DFT results

Calculations on fcc palladium with DFT (PBEsol) yield a volume of 14.6 Å³ per atom. Experimentally, Pd (Fm-3m) has a volume of 14.75 Å³/atom (diffraction).
With PBE+D3, we obtain for rocksalt rubidium hydride a volume of 26.7 Å³ per atom. In the lab, it shows a volume of 27.35 Å³/atom (298 K, diffraction).
Calculations on ilmenite CdSnO3 (space group R-3) with PET-OMat-S+D3(BJ) (machine-learned potential) yield a volume of 13.3 Å³ per atom.
With DFT (PBE), we obtain for quartz (silicon dioxide) (space group No. 154) a volume of 13.4 Å³ per atom. Experiment gives it a volume of 12.54 Å³/atom (diffraction).
Calculations on zinc sulphide (ZnS) (space group No. 36) with DFT (LDA) yield a volume of 18.7 Å³ per atom. Experiment gives ZnS (16-layer polytype, P63mc) a volume of 19.78 Å³/atom (diffraction).
With PET-OMAD-S (machine-learned potential), we obtain for HgZn$_{2}$S$_{2}$Se (space group No. 44) a volume of 22.0 Å³ per atom.
With DFT (PBE), we obtain for InGa$_{2}$AlAs$_{4}$ (space group No. 160) a volume of 25.1 Å³ per atom.
Calculations on monoclinic InGaO$_{3}$ (space group No. 12) with DFT (PBE) yield a volume of 12.1 Å³ per atom. Experimentally, InGaO3 (P63/mmc) has a volume of 11.42 Å³/atom (diffraction).